Calculated properties

compound	space group	case	functional	remark	result	experiment
In₂C₃N₆	C2/m, No. 12	-1.5% uniaxial strain along [100]	HSE	-	computed direct band gap 2.995 eV	-
Cd₂MnI₂Cl₄	C2/m, No. 12	-	optB86b-vdW	doubtful: it includes the strain energy of another functional's geometry	formation energy referenced to the P-31m phases of Cd₂MnI₆ and Cd₂MnCl₆ 9.368 meV atom⁻¹	-
LiSc₂TaO₆	R3, No. 146	+2.25% biaxial strain in the (0001) plane	G0W0+BSE	-	Eb^exc of the direct-exciton ground state 1.106 eV; optical gap (lowest bright exciton) 5.101 eV; 589 nm refractive index with excitonic contributions included 2.121	-
CaO	-	-2% biaxial strain in the (110) plane	GGA-PBEsol	-	average volume per atom 13.2 Å3/atom	unstrained CaO (Fm-3m): volume 13.91 Å³/atom (diffraction)